Simulation summary

- Al8SiCN4S2 in Amm2: PBEsol volume per atom 14 Å^3/atom
- Ni₂CuSn intermetallic in Pmmm: r2SCAN volume per atom 13 Å^3/atom [experiment: Ni2CuSn (Fm-3m): volume 13.05 Å³/atom (diffraction)]
- GdHg in Pm-3m: r2SCAN volume per atom 26 Å^3/atom [experiment: volume 25.72 Å³/atom (diffraction)]
- calcium rhodium gallium silicide (CaRh₂GaSi) in P4/nmm: r²SCAN+SOC volume per atom 17 Å^3/atom
- Si₃Ge₅ in Amm2: r2SCAN volume per atom 23 Å^3/atom
- Ag₂HgGeO₂Te₂ in C2: HSE06 volume per atom 22 Å^3/atom
- iridium platinum telluride (IrPtTe₆) in R3̄: PET-OMat-S (machine-learned potential) volume per atom 26 Å^3/atom
- Sr₅CaZn₆ intermetallic in Cmmm: r2SCAN volume per atom 29 Å^3/atom
- YAu₃ intermetallic in Pmmn: PET-OMat-S (machine-learned potential) volume per atom 20 Å^3/atom
- BaPdSi3 in I4mm: MACE-MPA-0 (machine-learned potential) volume per atom 20 Å^3/atom
- Ba3Sc2Bi4 in C2/m: r2SCAN volume per atom 40 Å^3/atom
- tin mercury sulfide (SnHgS₂) in P3̄m1: PET-OMAD-S (machine-learned potential) volume per atom 25 Å^3/atom